Computed values

Q: What does DFT (r2SCAN) give for magnesium (Mg) [Im-3m]?
A: The volume is 22.4 Å³/atom.
In experiments on Mg (P63/mmc), the volume is 23.24 Å³/atom (diffraction).

Q: What does DFT (LDA) give for ZrTa6C7 [R-3m]?
A: The density of states within about 0.4 eV of the Fermi level is 0.298 states/eV per atom.

Task: estimate the DFT (r2SCAN) result for Sc3AlN4 [P-43m] (+1.5% uniaxial strain along [110]) (remark: without LO-TO splitting).
Answer: highest zone-center phonon frequency 638 cm-1

Task: estimate the DFT (r2SCAN) result for CrRhBa2O5 [Fmmm].
Answer: net magnetic moment 0.08 μB/atom

Q: What does DFT (PBE) give for cubic hafnium oxide [Fm-3m]?
A: The mean electron effective mass is 0.85 m_e.

Q: What does SevenNet-0 (machine-learned potential) give for V2TiWO8 [Pm] (+5.4% [010]/[001] shear strain)?
A: The energy relative to the unstrained cell is 4.422 meV/atom and the shear stress is 2.536 GPa.

Task: estimate the TPSS result for SnPbZrBa3O9 [Amm2].
Answer: hole mass (harmonic mean over directions) 1.232 m_e

Q: What does DFT (PBEsol) give for NaBrF [I4/mmm] (remark: without LO-TO splitting)?
A: The highest zone-center phonon frequency is 344 cm-1.

Task: estimate the DFT (LDA) result for SnPd3 [P-6m2] (remark: doubtful).
Answer: density of states within about 0.2 eV of the Fermi level 0.707 states/eV per atom

Task: estimate the DFT (PBEsol) result for MoVN2 [P-6m2].
Answer: density of states within about 0.2 eV of the Fermi level 0.473 states/eV per atom and mean Fermi velocity 4.256 10⁵ m/s

Task: estimate the rSCAN result for GeSiC2 [P-6m2].
Answer: calculated smallest direct gap 1.849 eV

Q: What does PET-OMAD-S (machine-learned potential) give for Pb2SSe [P4/mmm]?
A: The volume is 27.1 Å³/atom.